DFT results

At the PBE level, Pb3ZrTi2O9 (P4mm) (under biaxial strain of +1.5% in the (001) plane) shows a strain normal to the (001) plane of -4.783 %.

According to PBE, ScNi5 (P6/mmm) has a lattice constant a of 4.748 Å, a lattice constant c of 3.964 Å, a density of 7.262 g/cm³, a mean distance to the nearest neighbour of 2.447 Å, a shortest distance from Ni to its first shell of neighbours of 2.374 Å and a longest distance from Ni to its first shell of neighbours of 2.410 Å. When ScNi5 (P6/mmm) is measured, a = 4.69, c = 3.887 Å (diffraction).